Simulation summary

Crystal, Space group, Theory, Remark, Result, expt.
Ba₃HgIn, "Pmc2₁, no. 26", r²SCAN+rVV10, the magnetic order is undecided, largest atomic magnetic moment 0.13 μB; magnetization 0.01 T; absolute spin polarisation at the Fermi level 12 %, -
Fe₉CoAl₄, "R3̄m, no. 166", r²SCAN, -, largest atomic magnetic moment 2.69 μB; magnetization 1.58 T; absolute spin polarisation at the Fermi level 49 %; FM stabilisation energy against the most favourable competing order 38 meV per magnetic atom, -
AcNi₂, "P6/mmm, no. 191", r²SCAN, -, largest atomic magnetic moment 0.41 μB; magnetization 0.00 T; absolute spin polarisation at the Fermi level 0.00 %; FM stabilisation energy against the most favourable competing order -6 meV per magnetic atom, -
Y8TcSi7O28, P1, PBE0, the magnetic order is undecided, largest atomic magnetic moment 0.49 μB; magnetization 0.02 T, -
Cu2MnGeSe4, Pmn21, r²SCAN, -, largest atomic magnetic moment 4.26 μB; magnetization 0.00 T; FM stabilisation energy against the most favourable competing order -9 meV per magnetic atom, -
Mg2NiNb2O8, C2/c, r²SCAN, the magnetic order is undecided, largest atomic magnetic moment 1.65 μB; magnetization 0.16 T; FM stabilisation energy against the most favourable competing order 0.0 meV per magnetic atom, -
double perovskite Ba₂CoWO₆, -, r²SCAN, -, largest atomic magnetic moment 2.60 μB; magnetization 0.00 T; FM stabilisation energy against the most favourable competing order -12 meV per magnetic atom, "ordered moment 2 μB (cubic double perovskite, rock-salt ordered, powder, for Co, 2 K, neutron diffraction), saturation moment per atom 0.21 μB (in a saturating field, 1.6 K, pulsed-field magnetization)"
Cu3SiS4, Pmn21, HSE, -, largest atomic magnetic moment 0.19 μB; magnetization 0.08 T, -